First-principles data

| Compound | Symmetry | Case | experiment | Method | Remark | Result |
|---|---|---|---|---|---|---|
| terbium metal | P6₃/mmc, no. 194 | (101̄0)-oriented surface | Tb (hcp, P63/mmc): work function = 3.09 eV (photoelectric) | r2SCAN+rVV10 | - | work function φ 3.36 eV |
| Zr₄NbC₅ (zirconium niobium carbide) | R3̄m, no. 166 | - | - | r2SCAN | - | ρ_calc 6.79 g/cm^3; ΔE vs. competing phases 9 meV atom⁻¹; energy of cohesion 7.66 eV/atom; total density of states (TDOS) at E_F 0.24 per eV per atom |
| Ba2LuBiO6 | R-3 | (11-20) surface | - | r2SCAN | - | surface energy σ 1.22 J/m² |
| Ag₂InGaS₄ (silver indium gallium sulfide) | I4̄, no. 82 | - | - | r2SCAN | - | maximum directional lattice thermal conductivity at 300 K from the Boltzmann transport equation with r2SCAN 0.86 W/(m·K) |
| NdScI3 | C2/m | - | - | Boltzmann equation in r2SCAN+rVV10 | - | relative coherence contribution to the lattice thermal conductivity at 300 K (BTE, r2SCAN) 4.05 %; κ_ph anisotropy ratio (max/min, 300 K, r2SCAN-BTE) 7.52; smallest principal value of the lattice thermal conductivity tensor at 300 K from the Boltzmann transport equation with r²SCAN 0.46 W/(m·K); average relative linewidth ⟨Γ/ω⟩ at 300 K from the r2SCAN phonon Boltzmann equation 2.20 %; average κ_lat (r2SCAN+vdW, 300 K) 1.84 W/(m·K) |
| tin monoselenide | Pnma, no. 62 | - | - | strained cells' stresses (r2SCAN+rVV10) | - | P-wave modulus M as provided to AMSET 57 GPa |
| Dy3CrO6 | R-3 | - | - | HSE06 | with a line 94% as strong at 450 cm⁻¹ | frequency ω of the mode with the highest IR intensity at the HSE06 level 362 1/cm |
| La₅SnTe₄ (lanthanum tin telluride) | I4/m, no. 87 | - | - | r2SCAN+rVV10 | - | theoretical E_gap 0.00 eV |
| Er2O2Te | C2/c | (201) surface | - | r2SCAN | - | surface energy σ 0.90 J/m² |
| Sr₅Ti₂N₆ (strontium titanium nitride) | C2/c, no. 15 | - | - | r2SCAN+rVV10 | - | modulus of rigidity 31 GPa; Young's modulus (Y) 82 GPa |
| Ba2MgH6 | P-3m1 | - | - | DD-r2SCANH with spin-orbit coupling | - | lowest direct band-to-band transition energy minus band gap in DD-r2SCANH 0.09 eV |
| Pr₃ScO₆ (praseodymium scandium oxide) | R3̄, no. 148 | - | - | HSE06 | 4f moments left out | net spin moment 0.00 μB per atom |
| Hf2WSi2 | P4/mbm | element: Hf | - | r2SCAN, harmonic | - | minimum optical phonon frequency at q = 0 (r2SCAN, imaginary given as negative) 65 1/cm; largest vibrational wavenumber at the Brillouin-zone centre (r2SCAN, LO shift omitted) 467 1/cm; lowest wavenumber of the cell-doubling phonons calculated with r2SCAN (negative if imaginary) 69 1/cm; softest unstable phonon frequency calculated with the r2SCAN functional (negative, or 0 if there is none) 0 1/cm; highest lattice vibrational frequency from the r2SCAN meta-GGA 469 1/cm; r²SCAN mean phonon frequency 228 1/cm |
| olivine-type Mn₂SiS₄ | Pnma, no. 62 | - | - | HSEsol | - | theoretical E_gap 2.39 eV |
| In₃SbS₆ | P2₁/m, no. 11 | - | - | r2SCAN+rVV10 | - | mean atomic volume 23.0 A^3/atom |
| Mg₂PbGeP₄ | I4̄, no. 82 | - | - | perturbation theory (r2SCAN) | - | clamped-ion permittivity ε_∞ used for AMSET transport calculations 9.7 |
| LaBiO4 | C2/c | - | - | r2SCAN | - | ρ_calc 7.67 g/cm^3; ΔE vs. competing phases 18 meV atom⁻¹; energy of cohesion 5.09 eV/atom |
| CdBe2Se3 | Fdd2 | - | - | AMSET without the carriers' screening of phonons (r2SCAN's bands fitted to HSE06's, with spin-orbit coupling) | - | AMSET-calculated electron mobility μ_e at 900 K 24 cm2/V·s; AMSET power factor at 900 K and optimal electron doping 12.7 μW/(cm K²); Seebeck coefficient calculated with AMSET at 900 K and an electron concentration of 10¹⁹ cm⁻³ -367 μV/K; maximum n-type thermoelectric figure of merit at 900 K for an assumed κ_L 0.63; second-best-axis μ_n at 900 K computed with AMSET 26 cm2/V·s; inverse electron lifetime due to polar phonons in the impurity-free crystal at 900 K 196.7 per ps |
| MgIr₇ intermetallic | Fm3̄m, no. 225 | - | - | r2SCAN | - | mean atomic volume 14.2 A^3/atom |
| hcp Dy | P63/mmc | (10-12) surface | Dy (A3 (hcp), P63/mmc): work function = 3.09 eV (thermionic) | r2SCAN | - | work function φ 2.93 eV |
| Tb₃MgCd₂ intermetallic | Cmmm, no. 65 | - | - | r2SCAN | - | bulk resistivity at room temperature 66.4 micro-ohm cm |
| Nb₆Co₁₆Si₇ (niobium cobalt silicide) | Fm3̄m, no. 225 | - | - | r2SCAN | - | net spin moment 0.00 μB per atom |
| SrGd₂Se₄ (strontium gadolinium selenide) | I4̄2d, no. 122 | - | - | r2SCAN | - | E_form -2.18 eV/atom |
| NbMn₃Ni₁₂ intermetallic | P4/mmm, no. 123 | - | - | r2SCAN+DMFT at 600 K with a fixed double counting | - | relative change in ρ at one-tenth of the assumed scattering rate 15 %; thermoelectric power factor S²σ of the paramagnetic phase at 600 K from DMFT 6.3 μW/(cm K²); κ_el (DMFT, PM phase, T = 600 K) 12.2 W/(m·K) |
| BaY₂Te₄ (barium yttrium telluride) | Pnma, no. 62 | - | volume = 34.95 Å³/atom (diffraction) | HSE06 | - | mean atomic volume 35.6 A^3/atom |
| GaMo4Te4Se4 | F-43m | - | - | r2SCAN | - | theoretical minimum direct energy gap 0.41 eV |
| barium zincate | P3₁21, no. 152 | - | - | r2SCAN | - | E_form -2.26 eV/atom |
| Ba₅In₄Te₄S₇ | Imm2, no. 44 | - | - | r2SCAN | - | E_form -1.57 eV/atom |
| cherepanovite (rhodium monoarsenide) | - | - | volume = 15.09 Å³/atom (diffraction) | r2SCAN+rVV10 | - | mean atomic volume 15.4 A^3/atom |
| Fe₉ZnGe₂ (iron zinc germanide) | I4/mmm, no. 139 | - | - | r2SCAN | - | site magnetic moment (max.) 2.71 μ_B; saturation magnetization 1.84 T; unsigned degree of spin polarisation at E_F 26 %; magnetic energy difference ΔE = E_other − E_FM (lowest-energy other order) 72 meV per magnetic atom |
| strontium iodide | Pbca, no. 61 | - | density = 4.5 g/cm³ | HSE06+D3 | - | theoretical minimum direct energy gap 4.85 eV; ρ_calc 4.82 g/cm^3; ΔE vs. competing phases -695 meV atom⁻¹ |
| MgCdO₂ (magnesium cadmium oxide) | R3̄m, no. 166 | - | - | HSE06 with spin-orbit coupling where it matters, at 300 K | - | HSE06 hole DOS mass 9.59 m_0 |